First-principles data

Formula, Space group, experiment, Theory, Band gap at 300 K in r2SCAN [eV]
ZnSe, -, "band gap = 2.58 eV (sphalerite, at Γ)", r2SCAN meta-GGA, 1.69
rock salt YN, -, band gap = 1.5 eV, r2SCAN meta-GGA, 0.59
monoclinic Cu2GeS3, Cc, band gap = 1.59 eV (exciton photoluminescence), r2SCAN meta-GGA, 0.33
wollastonite (CaSiO3), P-1, -, r2SCAN meta-GGA, 4.65
Ag3P11, Cm, -, r2SCAN meta-GGA, 0.88
CrVO4-type InVO4, -, -, r2SCAN meta-GGA, 3.00